DFT results

Cd2Hg2ZnS5 (space group R3m), +1.5% biaxial strain in the (0001) plane by PBEsol → calculated bandgap energy 0.2 eV
MnSi2 (space group P6422) by LDA+SOC → electronic DOS in a window of about ±0.2 eV centered on the Fermi energy 0.591 states/eV per atom, largest local spin magnetic moment μ_spin 0.973 μ_B, largest magnitude of the atomic orbital moment μL 0.003 μ_B
HgSb2Se2Cl2 (space group C2/m) by PBEsol → average volume per atom 27 Å3/atom
NiVSi (space group Imma) by SevenNet-l3i5 (machine-learned potential) → K0 237 GPa
Ti4SiC2Sb (space group P-6m2) by HSE06 → electronic DOS in a window of about ±0.2 eV centered on the Fermi energy 0.414 states/eV per atom
ZnRbKSe2 (space group Ima2) by PBEsol → K0 22 GPa
V2YDyO8 (space group I-4m2) by MACE-MPA-0 (machine-learned potential) → average volume per atom 14 Å3/atom
Rh4Eu2AsP3 (space group Amm2) by r2SCAN → average volume per atom 17 Å3/atom
InY3S (space group Pm-3m) by PET-MAD-S 1.6 (machine-learned potential) → G_VRH 36.67 GPa, VRH Young's modulus 94.23 GPa, C11 165.4 GPa, C12 26.74 GPa, C44 23.24 GPa, ν_VRH 0.285
Bi2OS2 (space group P4/nmm), applied [001]–[100] shear of +6.75% by HSE06+D3 → calculated bandgap energy 1.1 eV [measured: Bi2OS2 (P4/nmm): optical gap = 0.99 eV (from a Tauc plot that assumes a direct transition, at an unstated temperature, by diffuse reflectance, on a powder)]
InZn3 (space group I4/mmm) by SOGGA → average volume per atom 17 Å3/atom
3R-TaSe2 (space group R3m), applied [1-100]–[11-20] shear of +4.5% by HSEsol → electronic DOS in a window of about ±0.2 eV centered on the Fermi energy 0.618 states/eV per atom, avg. Fermi velocity vF 3.410 10⁵ m/s
AlGa2Zr6 (space group P-62m) by LDA → electronic DOS in a window of about ±0.2 eV centered on the Fermi energy 1.198 states/eV per atom
Ga2AsP (space group Cmmm) by rMGGAC → calculated bandgap energy 1.5 eV [measured: GaP0.5As0.5 (alloy, F-43m): band gap = 2.05 eV]
In2AlGaAs2PSb (space group Pm) by r2SCAN → average volume per atom 26 Å3/atom
Au3Ni (space group P4/mmm) by PBEsol → heat of formation 0.0 eV atom⁻¹
AlY2Si2 (space group Immm), ε_biax = +0.5% in the (001) plane by MS2 → calculated bandgap energy 0.0 eV
Nb2CSb MAX phase by OFR2 → heat of formation -0.5 eV atom⁻¹
AlSc2Y2N5 (space group R3m) by PET-OMAD-S+D3(BJ) (machine-learned potential) → K0 196 GPa
GaCdAsS (space group R3m), ε_biax = -1% in the (0001) plane by r2SCAN → average volume per atom 24 Å3/atom
TiIn (space group P21/m) by r2SCAN → intrinsic resistivity at 300 K 38 micro-ohm cm
Si (space group Ia-3) by Stillinger-Weber (force field) → average volume per atom 18 Å3/atom [measured: volume = 18.26 Å³/atom (diffraction)]
PdNb (space group P4/nmm) by PBEsol → ρλ along the c-axis 14.46 10⁻¹⁶ Ω m²
SnIn2CdN4 (space group I-42m), in the unit cell of CdIn2GeN4 by PET-OMat-S (machine-learned potential) → lowest zone-centre optic mode frequency (negative when imaginary) 102.5 1/cm
Au2Zn (space group I4/mmm) by HSE06 → average volume per atom 16 Å3/atom
VNi6Cd (space group P4/mmm) by N12 → heat of formation -0.1 eV atom⁻¹
GeSi5N8 (space group F-43m), P = 6 GPa by HSE06 → calculated bandgap energy 4.9 eV
In5P4Sb (space group Imm2), ε_biax = -3.6% in the (100) plane by HSE06 → calculated Eg^dir 1.045 eV
Ag2SiTe3 (space group P21/c) by r2SCAN → heat of formation -0.1 eV atom⁻¹
Sr3InO (space group Pm-3m), +2% biaxial strain in the (001) plane, other dimensions held by PBEsol (remark: without LO-TO splitting) → highest-frequency Γ mode without LO–TO splitting 222 1/cm
Cd2Pb2SeS3 (space group C2), on the lattice of Cd2Hg2SeS3 by HSE06 → calculated bandgap energy 1.2 eV
GeSc4STe6 (space group P-3m1) by PET-OMat-S (machine-learned potential) (remark: doubtful: it includes the strain energy of another functional's geometry) → heat of formation -1.1 eV atom⁻¹